K2PdCl4 (P4/mmm): calculated and measured properties

Lattice constant a: experiment: 7.05 Å (H1_5 type); 7.04 Å (tetragonal); 7.075 Å (X-ray diffraction); 7.054 Å (tetragonal) | calculated: r²SCAN 7.062 Å; PBE 7.158 Å; PBEsol 6.985 Å